[DFT (PBEsol)] YIr3B2 in P6/mmm: cell volume per atom = 13.2 A^3/atom [lab value: YIr3B2 (C2/m): volume = 13.18 Å³/atom (diffraction)]
[r2SCAN meta-GGA] Nb2Ru in #123: density of states within about 0.2 eV of the Fermi energy = 0.810 states/eV per atom
[HSE06 hybrid DFT] ordered Rb3Au2Br0.5Cl0.5 in #139, fixed Cs6Au4BrCl cell: calculated lowest direct bandgap = 1.580 eV
[PET-MAD-S 1.6 (machine-learned potential)] In6N2P2SbAs in #1: frequency of the lowest Γ-point optical mode (negative values denote imaginary frequencies) = 50.57 cm⁻¹
[DFT-LDA] wurtzite CdTe in P63mc, -1% uniaxial strain along [0001] (remark: without LO-TO splitting): highest-frequency Γ mode without LO–TO splitting = 156 cm⁻¹ [lab value: unstrained CdTe (F-43m): highest zone-centre phonon = 141 cm⁻¹ (Raman scattering)]
[TM] AlB3As4 in #160, fixed AlB3P4 cell: density of states within about 0.2 eV of the Fermi energy = 0.112 states/eV per atom
[DFT (PBEsol)] V2TiSiC4 in #156 (remark: without LO-TO splitting): highest-frequency Γ mode without LO–TO splitting = 750 cm⁻¹
[r2SCAN meta-GGA] ordered AgBTe0.5SSe0.5 in #5: calculated band-gap energy = 1.47 eV
[r2SCAN meta-GGA] NaLaTe2 in #166: hole effective mass mh* harmonically averaged over directions = 0.885 m_0
[vdW-DF2] YAuSTe in #166 (remark: without LO-TO splitting): highest-frequency Γ mode without LO–TO splitting = 257 cm⁻¹
[r²SCAN+D3(BJ)] 2H-tantalum diselenide in #194, under uniaxial strain of -0.8% in the [1-100] direction: cell volume per atom = 22.2 A^3/atom [lab value: unstrained TaSe2 (P63/mmc): volume = 21.58 Å³/atom (diffraction)]
[r²SCAN+D3(BJ)] Bi2S2Se in R-3m: calculated lowest direct bandgap = 1.088 eV
[DFT (PBEsol)] Cu2CaSnSe3S in Cm (remark: doubtful): hole effective mass mh* harmonically averaged over directions = 0.659 m_0
[r2SCAN meta-GGA] BeHg4SSe4 in #160: heat of formation = -0.31 eV atom⁻¹
[DFT-LDA] TiMnRhGe in #216, (001)-plane biaxial strain: +1.6%, cell clamped out of plane: energy relative to the unstrained structure = 10.81 meV per atom, mean in-plane normal stress in the tension-positive convention = 8.300 GPa
[r2SCAN meta-GGA] AlFeB2O6 in #148 (remark: not the ground state): frequency of the lowest Γ-point optical mode (negative values denote imaginary frequencies) = 239.5 cm⁻¹